Simulation summary

formula & space group & case & method & remark & result & lab value \\
\hline
In3AlGa2Se6 & - & freestanding sheet & revTPSS & doubtful: it includes the strain energy of another functional's geometry & formation energy -0.5 eV/atom & - \\
(100)-oriented tetragonal InTe surface & I4/mcm & 8.6-Å-thick slab & PET-MAD-S 1.6 (machine-learned potential) & - & surface energy 0.2 J/m2 & - \\
ordered W0.25Mo0.75S1.5Se0.5 & P-6m2 & - & PBE+D3(BJ) & - & lattice constant a 3.181 Å; lattice constant c 24.48 Å & - \\
VPtSi & F-43m & (110) surface, 6.2 Å film & GGA-PBE & doubtful & density of states within about 0.2 eV of the Fermi level 0.836 states/eV per atom; spin polarisation near the Fermi level 2.63 %; largest spin moment on one atom 1.469 μB & - \\
GaSe & P6_3/mmc & - & LDA & - & density of states within about 0.2 eV of the Fermi level 0.299 states/eV per atom & - \\
Zn2CdSn3O6 & Cm & - & GGA-PBEsol & - & density 5.730 g/cm³; mean distance to the nearest neighbour 2.094 Å; lattice constant a 14.21 Å; lattice constant b 5.435 Å; lattice constant c 5.283 Å; β of the conventional cell 99.04 ° & - \\
ordered MgS0.75Te0.25 & P3m1 & Sb at the Te position, sublattice concentration 1/4 & r²SCAN0 & doubtful & theoretical widest gap near the Fermi level 1.490 eV; net spin moment of the cell 0.000 μB; largest spin moment on one atom 0.000 μB & - \\
Pd2IrNiSi8 & P2/m & - & LDA & doubtful: it includes the strain energy of another functional's geometry & formation energy -0.4 eV/atom & - \\
ordered Hf0.5Zr0.5STe & Pm & freestanding sheet, thickness 1 layer & PBE+D3(BJ) & - & mean distance to the nearest neighbour 2.649 Å; height between the outermost atoms 3.250 Å; lattice constant a 3.765 Å; lattice constant b 6.514 Å & - \\
(0001)-oriented Fe2S3 surface & R-3c & 11.7-Å-thick slab & GGA-PBE & doubtful & work function 4.9 eV & - \\
(010)-oriented PdNiGe2 surface & Pmn2_1 & 11.2-Å-thick slab & optB86b-vdW & - & density of states within about 0.2 eV of the Fermi level 0.439 states/eV per atom & - \\
(10-11)-oriented trigonal Te surface & - & 8.4-Å-thick slab & HSE & - & work function 5.5 eV & Te (P3121): work function 4.73 eV (thermal work function) \\
zincblende AlP & F-43m & neutral missing P atom, 54 atoms per supercell & GGA-PBE & - & largest spin moment on one atom 0.038 μB & - \\
InB5N6 & Cm & C at the N position (site 4 of 4), 16.7% C substitution & rev-vdW-DF2 & - & net spin moment of the cell 0.980 μB; largest spin moment on one atom 0.318 μB & - \\
LiAc4HgGe2 & R-3m & Ba at the Ac position (8-fold site), 6.25% Ba substitution & GGA-PBEsol & - & density of states within about 0.4 eV of the Fermi level 0.818 states/eV per atom & - \\
(010)-oriented Cd2SnO4 surface & Pbam & 10.0-Å-thick slab & LDA & doubtful: it includes the strain energy of another functional's geometry & surface energy 1.3 J/m2 & - \\
NbWCN & Pmm2 & Zr at the W position, (010) biaxial strain ε∥ = -4.5% (ordered-cell indexing), 1 of 8 sublattice sites & r²SCAN & - & density of states within about 0.4 eV of the Fermi level 0.181 states/eV per atom & - \\
bulk Janus 3R-MoSSe & - & freestanding sheet, thickness 1 layer & rVV10 & doubtful & ionization energy 5.4 eV & - \\
In5GaTe2Se4 & Cm & freestanding sheet, 2 ML & LDA & doubtful & ionization energy 5.5 eV & - \\
SnBiSbTe4 & R3m & freestanding sheet, thickness 1 layer & rev-vdW-DF2 & - & mean electron effective mass 0.10 m_e & - \\
(11-20)-oriented Pb3Sn2S4Se surface & R3m & 8.5-Å-thick slab & r²SCAN & - & theoretical smallest direct gap 1.375 eV & - \\
BaSr3Si8 & R32 & - & r²SCAN+rVV10 & - & transverse speed of sound in a polycrystal 3.197 km/s; elastic Debye temperature 368.3 K & - \\
(110)-oriented ordered Hf0.5Zr0.5O2 surface & I4_1/a & 5.4-Å-thick slab & GGA-PBE & - & electron affinity 2.2 eV & - \\
Tl2O & R-3m & freestanding sheet, thickness 1 layer & r²SCAN+D4 & - & electron affinity 3.8 eV & - \\
β-InSe & P63/mmc & neutral Se vacancy, under -4.5% of biaxial strain in the (0001) plane, 32-atom cell & PBE+D3(BJ) & - & mean outward shift of the defect site's first shell of neighbours -0.270 Å; largest shift of a host atom 0.279 Å & - \\
ZrMo3Te8 & Pm & Br substituting for Te (site 3 of 8), 1 in 16 & r²SCAN+rVV10 & doubtful: it includes the strain energy of another functional's geometry & substitution energy -0.7 eV & - \\
ordered AlP0.5Sb0.5 & P3m1 & neutral Al self-interstitial, 36 atoms per supercell & r²SCAN & - & largest shift of a host atom 0.145 Å & - \\
ZnInGaO4 & R3m & - & GGA-PBEsol & - & lattice constant a 3.315 Å; lattice constant c 25.75 Å & - \\
Bi2Te3 & R-3m & freestanding sheet, 3 ML & MACE-MPA-0+D3(BJ) (machine-learned potential) & - & cleavage energy 0.5 J/m2 & - \\
(11-20)-oriented ScTlS2 surface & P6_3/mmc & 3.7-Å-thick slab & r²SCAN & - & surface energy 0.4 J/m2 & - \\
WIrO4 & I4_1md & - & GGA-PBEsol & doubtful & density of states within about 0.4 eV of the Fermi level 0.453 states/eV per atom & - \\
berlinite (AlPO4) & P3121 & - & MACE-MPA-0+D3(BJ) (machine-learned potential) & - & volume 13 Å³/atom & volume 12.88 Å³/atom (298 K, diffraction) \\